Simulation summary

AuInSnTe4 (space group I-4) | PBEsol | volume 33 Å³/atom
trigonal Hf2VSe4Te2 (space group P3m1), same cell size and shape as Mo2VSe4Te2 | optPBE-vdW | density of states within about 0.2 eV of the Fermi level 0.459 states/eV per atom | spin polarisation near the Fermi level -1.81 % | largest spin moment on one atom 0.819 μB
orthorhombic IrFeBi2O8 (space group Cmmm) | SevenNet-l3i5 (machine-learned potential) | volume 13 Å³/atom
Cu3PSe4 (space group Pmn21) | r2SCAN | volume 20 Å³/atom [observed: volume 20.39 Å³/atom (diffraction)]